Computed values

At the PBEsol level, zinc indium selenide (#82) (+2% biaxial (001) strain at constant perpendicular cell length) shows a computed band gap of 0.95 eV. Measurements on unstrained ZnIn2Se4 (I-4) find a band gap of 1.82 eV.